Simulation summary

When ordered HfTi2Ta0.5Nb0.5O8 (space group Imm2) is calculated with PBE, the net magnetization is 0.08 μB per atom.
We ran revPBE on the (110) face of β-NiMn (8.1 Å thick) and found that its net magnetization is 2.18 μB per atom.
When Mn2CoGaN (space group P4/mmm) is calculated with PBE, the net magnetization is 0.57 μB per atom.
We ran PBEsol on ordered VTa0.5Nb0.5O4 (space group C222) and found that its net magnetization is 0.31 μB per atom.
When VNbO4 (space group P21/c) is calculated with PBEsol, the net magnetization is 0.33 μB per atom.
When ordered W0.5Mo0.5Al3 (space group P-1) is calculated with PBE, the net magnetization is 0.12 μB per atom.
We ran r2SCAN on an ultrathin sheet of CrGaS2Br2 (space group Pmm2) (2L) and found that its net magnetization is 0.50 μB per atom.
We ran PBEsol on ordered CoSi0.75Ge0.25 (space group Im-3m) and found that its net magnetization is 0.27 μB per atom.
When WHf2VO8 (space group C222) is calculated with TPSS, the net magnetization is 0.25 μB per atom.
We ran PBEsol on the (110) surface of CuNi (space group P4/mmm) (3.5 Å film) and found that its net magnetization is 0.32 μB per atom.
We ran PBEsol on L21 MnFe2Si and found that its net magnetization is 0.75 μB per atom. Measurements on MnFe2Si (Fm-3m) find a saturation moment per atom of 0.65 μB (magnetization).
When Mn2CoZnF8 (space group P2/m) is calculated with PBEsol, the net magnetization is 1.08 μB per atom.
When ZnCr2Se4 (space group Fd-3m) is calculated with RPBE, the net magnetization is 0.86 μB per atom. Experimentally, ZnCr2Se4 (Fd-3m) has a saturation moment per atom of 0.82 μB (spinel, in a saturating field, 5 K, magnetometry).
When the (110) face of bcc Fe (space group Im-3m) (5.9 Å thick) is calculated with r2SCAN, the net magnetization is 2.74 μB per atom.
When Co2SiO4 (space group Fd-3m) is calculated with PBEsol, the net magnetization is 0.86 μB per atom.
We ran PBE on a (10-10) film of MnNbAs2 (about 9 Å thick) and found that its net magnetization is 0.88 μB per atom.